## wurtzite CdSe (space group P63mc, hexagonal)
SevenNet-l3i5+D3(BJ) (machine-learned potential) results
B0: 49 GPa
measured: bulk modulus = 53 GPa (wurtzite)

## cubic La2MnFeO6 (space group Fm-3m, cubic)
PET-OMat-S (machine-learned potential) results
B0: 113 GPa

## tetragonal GaAl6P7 (space group I-4m2, tetragonal)
PET-OMat-S+D3(BJ) (machine-learned potential) results
B0: 87 GPa

## rhombohedral ordered Ga0.8In0.2As (space group R3m, rhombohedral)
PET-OMAD-S (machine-learned potential) results
B0: 60 GPa

## orthorhombic HfGeO4 (space group Cmmm, orthorhombic)
SevenNet-l3i5 (machine-learned potential) results
B0: 210 GPa
measured: HfGeO4 (I41/a): bulk modulus = 242 GPa

## In2AlN3 (space group Immm)
GGA-PBEsol results
B0: 199 GPa

## Ba2LaCu2BiO7 (space group Pmm2)
MACE-MPA-0 (machine-learned potential) results
B0: 94 GPa

## HfNbNi6 (space group P-6m2)
MACE-MPA-0 (machine-learned potential) results
B0: 205 GPa

## tetragonal Ba2SnZrO6 (space group P4/mmm, tetragonal)
SevenNet-l3i5 (machine-learned potential) results
B0: 145 GPa

## AuPd (space group P4/mmm), on the lattice of AuCu
EAM (force field) results
B0: 285 GPa

## monoclinic Ta2WC3 (space group C2/m, monoclinic)
PET-OMAD-S (machine-learned potential) results
B0: 327 GPa

## Au (space group Cmcm)
EAM (force field) results
remark: doubtful
B0: 169 GPa
measured: Au (Fm-3m): bulk modulus = 165 GPa (typical value)

## monoclinic YGaO3 (space group C2/m, monoclinic)
MACE-MPA-0 (machine-learned potential) results
B0: 126 GPa

## face-centered cubic Li
MACE-MPA-0 (machine-learned potential) results
B0: 13 GPa
measured: Li (Im-3m): bulk modulus = 13.3 GPa (single crystal, from single-crystal elastic constants)

## MgSc2GeO6 (space group P21/c)
rigid-ion Morse (force field) results
B0: 161 GPa

## Sc3AlN (space group Pm-3m)
PET-OMat-S (machine-learned potential) results
B0: 107 GPa

## trigonal Ga3SbAs2 (space group P3m1, trigonal)
GGA-PBE results
B0: 53 GPa

## Cu3Au-type NbIr3
r²SCAN results
B0: 340 GPa

## B2 PtAl (space group Pm-3m, cubic)
MEAM (force field) results
B0: 242 GPa

## r-BN (space group R3m, rhombohedral)
rVV10 results
B0: 139 GPa
measured: bulk modulus = 33.4 GPa (rhombohedral, energy-dispersive XRD)

## trigonal GaAl2Sb3 (space group P3m1, trigonal)
LDA results
B0: 56 GPa

## tetragonal ordered InP0.5As0.5 (space group I-42d, tetragonal)
GGA-PBE results
B0: 54 GPa

## cubic AuAgMg2 (space group Fm-3m, cubic)
GGA-PBEsol results
B0: 84 GPa

## orthorhombic Pd2CuSn (space group Pmm2, orthorhombic)
MACE-MPA-0 (machine-learned potential) results
B0: 122 GPa

## BAs (space group P63/mmc)
LDA results
B0: 63 GPa
measured: BAs (zinc blende, F-43m): bulk modulus = 148 GPa

## rhombohedral Mg2Cu3Au (space group R-3m, rhombohedral)
EAM (force field) results
remark: doubtful: it relaxed to a cell whose proportions differ from the given one's by over 8%
B0: 102 GPa

## CoI2 (space group P-3m1)
rev-vdW-DF2 results
B0: 30 GPa

## trigonal TaWC (space group P3m1, trigonal)
PET-OMAD-S (machine-learned potential) results
B0: 274 GPa

## trigonal Al8Te3Se3S2 (space group P3m1, trigonal)
MACE-MPA-0+D3(BJ) (machine-learned potential) results
B0: 29 GPa

## TiNiSi (space group F-43m)
GGA-PBE results
B0: 157 GPa

## antifluorite Mg2Sn
r²SCAN results
B0: 47 GPa
measured: bulk modulus = 41 GPa

## α-LiAlO2 (space group R-3m)
rigid-ion Morse (force field) results
B0: 187 GPa